kyanite (Al2SiO5), uniaxial [100] strain of -1.6% by r²SCAN → mean atomic volume 9.1 Å³ per atom; vs measured: unstrained Al2SiO5 (P-1): volume 9.13 Å³/atom (diffraction)
C6H23N3NiO7Te (P-1, no. 2) by rVV10 → volumetric mass density 2.020 g cm⁻³, mean nearest-neighbour (NN) spacing 1.167 angstrom, lattice parameter a 7.544 angstrom, cell length b 8.552 angstrom, lattice parameter c 12.09 angstrom, mean distance d_avg of the 4 nearest atoms from the Te site 1.863 angstrom
molybdenum manganese gallium carbide (Mo3MnGa2C2) (P3m1, no. 156) by BEEF-vdW → D(E) averaged from about 0.2 eV below to about 0.2 eV above EF 0.527 states/eV per atom, spin polarization around the Fermi energy -28.53 %, highest spin moment of any atom 2.158 Bohr magnetons
Y-Pt-Pd-Sn compound Y2Pt3PdSn2 (P3m1, no. 156) by HSE06 → D(E) averaged from about 0.2 eV below to about 0.2 eV above EF 0.365 states/eV per atom, arithmetic mean of the Voigt and Reuss shear moduli 56.40 GPa, E_VRH 148.1 GPa, elastic constant C11 227.9 GPa, elastic constant C12 113.5 GPa, elastic constant C13 83.17 GPa
sodium aluminum nickel oxide (Na2AlNiO4) (P2/m, no. 10) by PBEsol+DMFT (remark: not the ground state) → theoretical electronic band gap 0.00 eV
NbPtSTe3 (P3m1, no. 156) by optB88-vdW (remark: doubtful: it includes the strain energy of another functional's geometry) → ΔEf -0.44 eV/atom
MnFe2CoNi (Fmm2), -1% uniaxial strain along [010] by PBEsol → D(E) averaged from about 0.2 eV below to about 0.2 eV above EF 1.217 states/eV per atom, spin polarization around the Fermi energy 2.20 %, highest spin moment of any atom 2.276 Bohr magnetons, strain energy 0.481 meV per atom, uniaxial stress σ (positive in tension) -1.410 GPa
K5CuO2Te (P4/mmm) by r²SCAN → elastic constant C33 50.66 GPa, elastic constant C44 8.00 GPa, ν (Hill average) 0.302, polycrystalline P-wave velocity 3.889 km s⁻¹, transverse wave speed cT in a polycrystalline solid 2.072 km s⁻¹, θD from elastic constants 224.9 K
thiourea (CH4N2S) phase VI (Pnma), at 6 GPa by r²SCAN+D3(BJ) → hole effective mass mh* harmonically averaged over directions 1.440 m₀
zirconium platinum sulfide (ZrPt2S6) (C2/m, no. 12) by r²SCAN+D3(BJ) (remark: doubtful) → electron effective mass m* 0.94 m₀
Ru2CoAl4 (P4/mmm) by MACE-MPA-0 (machine-learned potential) (remark: without LO-TO splitting) → highest optical phonon frequency at Γ 355 cm-1
calcium palladium silver antimonide (Ca2Pd4AgSb3) (P-4m2, no. 115) by HSE06 (remark: doubtful: it includes the strain energy of another functional's geometry) → ΔEf -0.80 eV/atom
PInO3 (Pnma, no. 62) by PBEsol → mean atomic volume 12.1 Å³ per atom
Cd5Mg2Se2Te5 (R3m, no. 160) by r²SCAN → hole effective mass mh* harmonically averaged over directions 0.325 m₀
MgIrRuFeC (Pmmm, no. 47) by r²SCAN (remark: not the ground state) → magnetization M 0.64 μB/atom
C18H12Cl4 (P-1, no. 2) by LDA → theoretical direct band gap 1.346 eV